cubic CoGeMnNi (F-43m, #216), (110) face | RPBE | RPBE molecular adsorption energy of CO: -1.60 eV
Ba2MnO3 (Pnma), (011) surface | r2SCAN | r2SCAN energy change on adsorption of H2 without dissociation: -0.14 eV
BaBeH4 (Pnma) | r2SCAN | volume: 12.5 Å³/atom
CsK2Ag2H4I4F5 (P-42m) | r2SCAN | net magnetic moment μ: 0.00 μ_B/atom
trigonal CuO4ScZn2 (P-3m1, #164) | DD-r2SCANH with spin-orbit coupling | calculated bandgap: 3.46 eV
tetragonal Na2NiO4Zn (P4122, #91) | r2SCAN | D_calc: 4.89 g/cm³ | E_hull (compound itself excluded from the hull): 20 meV per atom | cohesive energy: 3.90 eV/atom
TlTa4Sb11O32 (P1) | r2SCAN | cohesive energy: 5.06 eV/atom
cubic AsS3 (P4132, #213) | r2SCAN+rVV10 | D_calc: 1.87 g/cm³ | E_hull (compound itself excluded from the hull): 102 meV per atom | cohesive energy: 3.08 eV/atom
CsC5 (Cmmm) | r2SCAN+rVV10 | D_calc: 4.05 g/cm³ | E_hull (compound itself excluded from the hull): 42 meV per atom | cohesive energy: 6.60 eV/atom | density of states at the Fermi energy: 0.21 per eV per atom
ThHfO4 (C2/c) | r2SCAN | ΔE_f: -3.96 eV/atom
Ti2TaV3C4 (R-3m) | r2SCAN | calculated bandgap: 0.00 eV
rhombohedral N24Ta7Zr9 (R3, #146) | r2SCAN | D_calc: 8.10 g/cm³ | cohesive energy: 7.08 eV/atom | density of states at the Fermi energy: 0.29 per eV per atom
weberite-type O7TaY3 (C2221, #20) | HSE06 | calculated bandgap: 5.17 eV
Cu2Si2O5 (P21) | r2SCAN | volume: 15.3 Å³/atom
monoclinic AlFeLi2O4 (P2/m, #10) | r2SCAN+U | ΔE_f: -2.46 eV/atom
trigonal HfMgSc2Te6 (P-31m, #162) | r2SCANh | calculated bandgap: 1.23 eV
rhombohedral Al7Be2O18RbV2 (R-3m, #166) | HSE06 | calculated E_g^dir: 4.84 eV
rhombohedral S3Sb2 (R-3m, #166) | r2SCAN+D4 | bulk elastic modulus: 34 GPa [measured: S3Sb2 (Pnma): bulk modulus 27.2 GPa (300 K, synchrotron powder XRD)]
orthorhombic CuO4Re (Pnma, #62) | r2SCAN | net magnetic moment μ: 0.00 μ_B/atom
trigonal BrCl3GaI5Sn3 (P-3, #147) | HSE06+D3 | volume: 36.4 Å³/atom
FeGa (P6/mmm), (20-21) surface | r2SCAN | electron work function: 4.28 eV
hexagonal Pt3Th (P63/mmc, #194), (0001) face | RPBE | RPBE-calculated oxygen adsorption energy ΔE_O*: 0.56 eV | DFT-RPBE CO adsorption energy: -1.07 eV | DFT-RPBE adsorption energy of atomic oxygen minus that of CO: 1.62 eV
CaNb3C4 (R-3m) | r2SCAN | volume: 12.2 Å³/atom
orthorhombic GeN2Ti4 (Cmcm, #63), (130) face | r2SCAN | electron work function: 3.79 eV